First-principles data

* MoPdGe (P4/nmm, no. 129): GGA-PBE density of states within about 0.2 eV of the Fermi energy 0.630 states/eV per atom
* WTa₂ (P3̄m1, no. 164): PW91 density of states within about 0.2 eV of the Fermi energy 0.914 states/eV per atom
* Ir₂Co₅Ni (C2/m, no. 12), ε_[100] = +1.6%, uniaxial: GGA-PBEsol density of states within about 0.2 eV of the Fermi energy 1.271 states/eV per atom, spin polarization P close to the Fermi level -31.92 %, largest local magnetic moment (spin contribution) 1.775 Bohr magnetons, elastic strain energy 3.277 meV/atom, σ (uniaxial, tension positive) 5.628 GPa
* RuTiCN (P6₃mc, no. 186), at 2 gigapascals: r²SCAN density of states within about 0.2 eV of the Fermi energy 0.418 states/eV per atom
* Sn₂GePb₅ (Pmm2, no. 25), (001)-plane biaxial strain: +3%, cell clamped out of plane: DFT-LDA density of states within about 0.2 eV of the Fermi energy 0.247 states/eV per atom
* rutile VO₂: GGA-PBE density of states within about 0.2 eV of the Fermi energy 0.514 states/eV per atom, spin polarization P close to the Fermi level 98.00 %, largest local magnetic moment (spin contribution) 1.034 Bohr magnetons
* TaSe₂, 2D sheet, biaxial strain ε_∥ = -1.2%: GGA-PBE density of states within about 0.2 eV of the Fermi energy 0.810 states/eV per atom, elastic strain energy 4.320 meV/atom, average in-plane stress σ_2D (+ tensile, − compressive) -1.653 N/m
* CoAl (R-3m): r²SCAN density of states within about 0.2 eV of the Fermi energy 0.649 states/eV per atom, average electron speed at the Fermi level 4.025 10⁵ m/s, spin polarization P close to the Fermi level -49.05 %, largest local magnetic moment (spin contribution) 1.452 Bohr magnetons
* NbMoN₂ (Pmm2, no. 25): RPBE density of states within about 0.2 eV of the Fermi energy 0.417 states/eV per atom
* MnFePtNi5 (P4/mmm), -3% biaxial strain in the (100) plane: optB88-vdW density of states within about 0.2 eV of the Fermi energy 0.828 states/eV per atom, spin polarization P close to the Fermi level -28.47 %, largest local magnetic moment (spin contribution) 3.095 Bohr magnetons
* Cu₄CoPtNi₂ (P4/mmm, no. 123): GGA-PBEsol density of states within about 0.2 eV of the Fermi energy 1.250 states/eV per atom, spin polarization P close to the Fermi level -64.44 %, largest local magnetic moment (spin contribution) 1.634 Bohr magnetons
* PtPd3GeSi3 (Pm): GGA-PBE density of states within about 0.2 eV of the Fermi energy 0.277 states/eV per atom
* Ni₂Ge (P6₃/mmc, no. 194): PBE+SOC density of states within about 0.2 eV of the Fermi energy 0.600 states/eV per atom
* MgPbSn (Fmmm, no. 69), in the AgPbSn lattice: r²SCAN density of states within about 0.2 eV of the Fermi energy 0.442 states/eV per atom
* NbMo₃C₂N₂ (P3m1, no. 156), (0001) biaxial strain, ε = +3.6%: DFT-LDA density of states within about 0.2 eV of the Fermi energy 0.304 states/eV per atom
* 1T-NiTe2 (P-3m1): r²SCAN density of states within about 0.2 eV of the Fermi energy 0.512 states/eV per atom
* WRh (P6̄m2, no. 187): GGA-PBEsol density of states within about 0.2 eV of the Fermi energy 0.834 states/eV per atom, average electron speed at the Fermi level 4.935 10⁵ m/s, shear modulus (VRH average) 118.5 GPa, Hill-averaged Young's modulus 315.5 GPa, elastic constant C11 441.5 GPa, elastic constant C12 284.5 GPa
* PtPbSi (F4̄3m, no. 216): SCAN density of states within about 0.2 eV of the Fermi energy 0.374 states/eV per atom, average electron speed at the Fermi level 8.435 10⁵ m/s
* Sr₂TiBiO₆ (P4/mmm, no. 123), in the Sr₂TiNbO₆ lattice: DFT-LDA density of states within about 0.2 eV of the Fermi energy 0.080 states/eV per atom
* AuGaTe₂ (P3̄m1, no. 164): GGA-PBEsol density of states within about 0.2 eV of the Fermi energy 0.429 states/eV per atom, average electron speed at the Fermi level 7.576 10⁵ m/s
* Ru₃Ni (Pmmm, no. 47), (001)-plane biaxial strain: +2%, cell clamped out of plane: GGA-PBE density of states within about 0.2 eV of the Fermi energy 1.260 states/eV per atom, average electron speed at the Fermi level 3.661 10⁵ m/s, elastic strain energy 21.25 meV/atom, average in-plane stress (σ_xx + σ_yy)/2 (tensile > 0) 11.94 GPa
* ordered HfS₀.₅SeTe₀.₅ (P3m1, no. 156), at 1 gigapascals: optB86b-vdW density of states within about 0.2 eV of the Fermi energy 0.205 states/eV per atom
* MgMo₄Al (C2/m, no. 12), (001) biaxial strain, ε = +2.4%: GGA-PBE density of states within about 0.2 eV of the Fermi energy 0.770 states/eV per atom
* ordered In₀.₅Ga₀.₅Te (P4/mmm, no. 123): DFT-LDA density of states within about 0.2 eV of the Fermi energy 0.427 states/eV per atom, average electron speed at the Fermi level 8.156 10⁵ m/s
* NiCu₂Al (R3m, no. 160): GGA-PBEsol density of states within about 0.2 eV of the Fermi energy 0.444 states/eV per atom, average electron speed at the Fermi level 5.399 10⁵ m/s, ħω_p (directional average) 5.736 eV, ω_p (basal plane) 5.737 eV, ħω_p,c 5.733 eV, ρ × λ (directional average) 9.541 10⁻¹⁶ Ω m²
* Re₃Ir₅ (Pmm2, no. 25): revPBE density of states within about 0.2 eV of the Fermi energy 0.710 states/eV per atom
* PdNiGeSi (Pmn2₁, no. 31), (100) biaxial strain, ε = +1%: GGA-PBE density of states within about 0.2 eV of the Fermi energy 0.324 states/eV per atom, elastic strain energy 0.841 meV/atom, average in-plane stress (σ_xx + σ_yy)/2 (tensile > 0) 0.855 GPa
* Ba2NbTiO6 (P4/mmm): GGA-PBE density of states within about 0.2 eV of the Fermi energy 0.203 states/eV per atom
* CuBiTe₂ (R3m, no. 160): DFT-LDA density of states within about 0.2 eV of the Fermi energy 0.399 states/eV per atom, average electron speed at the Fermi level 4.410 10⁵ m/s
* RuBiO₃ (Pm3̄m, no. 221): GGA-PBE density of states within about 0.2 eV of the Fermi energy 0.722 states/eV per atom, spin polarization P close to the Fermi level -48.82 %, largest local magnetic moment (spin contribution) 0.745 Bohr magnetons
* InGaAsSb (Pmm2), at 2 GPa: GGA-PBEsol density of states within about 0.2 eV of the Fermi energy 0.376 states/eV per atom
* PtNi (R-3m): WC density of states within about 0.2 eV of the Fermi energy 1.472 states/eV per atom, average electron speed at the Fermi level 3.353 10⁵ m/s, spin polarization P close to the Fermi level -65.56 %, largest local magnetic moment (spin contribution) 0.800 Bohr magnetons; vs measured: Ni0.5Pt0.5 (alloy, Fm-3m): ordered moment 0.28 μB (for Ni, magnetic diffuse neutron scattering)